First-principles data

Formula  Symmetry  System  measured  Functional  Remark  Result
Ba2TiSi2O8  P4bm  -  a = 8.527, c = 5.21 Å (diffraction), density = 4.43 g/cm³ (fresnoite)  DFT (LDA)  -  cell parameter a 8.482 Å; unit cell dimension c 5.129 Å; mass per unit volume 4.561 g/cm3; average nearest-neighbour interatomic distance 1.785 Å
VCoSi  F4̄3m  biaxially strained by -3% in the (001) plane  -  DFT-PBE  -  calculated minimum direct energy gap 0.752 eV
Al₂Ga₃N₃As₂  R3m  -  -  PET-MAD-S 1.6 (machine-learned potential)  doubtful: it includes the strain energy of another functional's geometry  ΔEf -0.22 eV/atom
Zr₃Ag  Pm3̄m  -  Zr3Ag (P4/mmm): volume = 20.78 Å³/atom (diffraction)  DFT-PBEsol  -  average volume per atom 20.5 A^3/atom
NaCl-type LaO  -  -  -  DFT-PBE  -  electronic DOS in a window of about ±0.2 eV centered on the Fermi energy 0.520 states/eV per atom; Fermi-surface average of vF 6.806 10⁵ m/s
TiSnS₄  P3m1  -  -  DFT-r2SCAN  -  me* 0.81 mₑ
orthorhombic Ag₃Sn  -  +2.4% biaxial strain parallel to (010), zero out-of-plane strain  -  DFT-PBE  -  average nearest-neighbour interatomic distance 3.011 Å; distance from silver to the closest atom in its first coordination shell 3.004 Å; longest Ag–neighbour distance in the first coordination sphere 3.147 Å
MgCoO2  P3m1  -  -  DFT-PBEsol  not the ground state  average volume per atom 11.5 A^3/atom
LaAlH₆  R3̄m  biaxially strained by +0.5% in the (0001) plane  -  DFT-PBEsol  -  strain along the (0001) plane normal -0.068 %
HgBiO2  P4mm  -  -  LDA (VWN)  -  calculated energy gap 0.00 eV
Au₂In  P6₃/mmc  -  -  DFT-PBEsol  -  ΔEf -0.11 eV/atom
MgCd₃Se₂Te₂  P3m1  -  -  AM05  without LO-TO splitting  top zone-centre optical mode 249 cm⁻¹
Cd₂ZnSeTe₂  P3m1  biaxially strained by +0.75% in the (0001) plane  -  DFT-PBE  -  hole effective mass (harmonic mean over directions) 0.155 mₑ; strain energy Es 0.756 meV/atom; ⟨σ∥⟩ (tension positive) 0.500 GPa
Zr₃Te₄  R3̄m  -  -  DFT (LDA)  doubtful: it includes the strain energy of another functional's geometry  ΔEf -0.63 eV/atom
bcc Fe  Im-3m  -  C12 = 138.1 GPa (extrapolated to 0 K, ultrasonic), C44 = 118 GPa (cubic, single crystal, 298 K, adiabatic), ordered moment = 2.18 μB (for Fe, net of 3d and 4s parts, neutron diffraction)  AM05  -  C12 170.0 GPa; C44 128.0 GPa; highest spin moment of any atom 2.119 μ_B
scheelite-type YAsO4  I41/a  -  -  DFT-PBEsol  -  lowest zone-center optical phonon frequency (negative if imaginary) 148.9 cm⁻¹; one-third of the trace of the high-frequency dielectric tensor 4.080; n∞ (orientational average) 2.020; refractive index difference ne − no -0.043